| formula | space group | system | method | remark | result | experiment |
|---|---|---|---|---|---|---|
| γ-InSe | - | In-site Au (site 2 of 2), 12.5% Au | DD-RSH-CAM | - | theoretical gap between filled and empty levels 0.673 eV | - |
| Sn6SiGe7 | R3m, No. 160 | - | SG4 | doubtful: it includes the strain energy of another functional's geometry | formation energy 0.1 eV per atom | - |
| NbPdZn2 | P4/mmm, No. 123 | - | PET-MAD-S 1.6 (machine-learned potential) | - | formation energy -0.3 eV per atom | - |
| YGa2AlN4 | Pmm2, No. 25 | neutral antisite Al on the Y sublattice, 32-atom cell | LDA (VWN) | - | theoretical widest gap near the Fermi level 1.727 eV; theoretical gap between filled and empty levels 1.727 eV | - |
| Pd2BiTe3 | P-3m1, No. 164 | Te-site I, 1 in 18 | HSE | - | density of states within about 0.4 eV of the Fermi level 0.400 states/eV per atom | - |
| Ni9In2Sb | P4/mmm, No. 123 | neutral antisite In on the Ni sublattice (site 4 of 4), 48-atom cell, from the pure elements | GGA-PBEsol | - | formation energy 0.8 eV | - |
| CdZn4S5 | Cm, No. 8 | neutral antisite Cd on the Zn sublattice (site 1 of 4), 30-atom cell | HSE | - | mean outward shift of the defect site's first shell of neighbours 0.150 Å; largest shift of a host atom 0.156 Å | - |
| MoInO4(010) surface | Cmmm, No. 65 | 6.8 Å film | GGA-PBEsol | doubtful: the cell isn't fully relaxed | magnetic moment 0.1 μB per atom | - |
| LiI(110) surface | Fm-3m, No. 225 | 4.2 Å film | sX-LDA | - | theoretical band gap 4.4 eV | bulk LiI (NaCl structure, Fm-3m): band gap 6.1 eV |
| SrRh6GeAs3 | P-6m2, No. 187 | As-site Sn, 1 in 9 | optB88-vdW | - | density of states within about 0.4 eV of the Fermi level 0.468 states/eV per atom | - |
| 4Hb-TaSe2 | - | Ta-site Ru (site 2 of 2), 1 in 12 | r²SCAN | doubtful: it includes the strain energy of another functional's geometry | substitution energy 0.8 eV | - |
| HfTaNbC3 | P4mm, No. 99 | Ta-site W (site 2 of 2), 1 in 8 | SCAN+rVV10 | - | density of states within about 0.4 eV of the Fermi level 0.285 states/eV per atom | - |
| RhPt2Ni5 | I4/mmm, No. 139 | - | HISS | - | density of states within about 0.4 eV of the Fermi level 0.322 states/eV per atom; spin polarisation near the Fermi level -22.13 %; largest spin moment on one atom 1.266 μB | - |
| InNbO3 | R-3 | - | GW (G0W0 from r2SCAN) | - | theoretical band gap 1.7 eV | - |
| YCoRuGe2 | I-4m2 | As substituting for Ge, 25% As | r2SCAN+SOC | - | density of states within about 0.4 eV of the Fermi level 0.419 states/eV per atom | - |
| BaSiSe3(001) surface | C2/m, No. 12 | 10.7 Å film | r²SCAN | - | surface energy 0.2 J/m² | - |
| MoIr3 | P63/mmc | Sr substituting for Mo, 1 in 6 | DFT-LDA | - | density of states within about 0.4 eV of the Fermi level 0.561 states/eV per atom | - |
| SrPt2As2(010) surface | P21/c, No. 14 | 8.9 Å film | GGA-PBEsol | doubtful: the cells may differ in a second way, such as a distortion that only some of them made, so their differences needn't come from the stated change | work function 4.0 eV | - |
| Ca2CdO3 | P-3m1, No. 164 | - | r2SCAN-L | - | theoretical band gap 2.7 eV | - |
| Fe3Co4 | I4/mmm, No. 139 | neutral Co monovacancy (14-fold site), 35-atom cell | r²SCAN | - | density of states within about 0.4 eV of the Fermi level 0.397 states/eV per atom; spin polarisation near the Fermi level -35.09 %; net spin moment of the cell 78.36 μB; largest spin moment on one atom 3.097 μB | - |
| CaLa4Se5 | I4/m, No. 87 | Se-site Cl (next to 1 Ca and 5 La), 1 in 15 | HSE | - | density of states within about 0.4 eV of the Fermi level 0.414 states/eV per atom | - |
| Ta2C(10-10) surface | P-31m, No. 162 | 10.9 Å film | r²SCAN | - | mean distance to the nearest neighbour 2.123 Å; distance between the film's outermost nuclei 9.325 Å; shortest distance between two atoms 2.018 Å | - |
| Be2Zn3SSe4 | I-4m2, No. 119 | - | r2SCAN+rVV10 | - | formation energy -0.9 eV per atom | - |
| ZrSi2 | P21/m | - | AM05 | - | volume 16 Å³ per atom | ZrSi2 (Cmcm): volume 16.79 Å³/atom (diffraction) |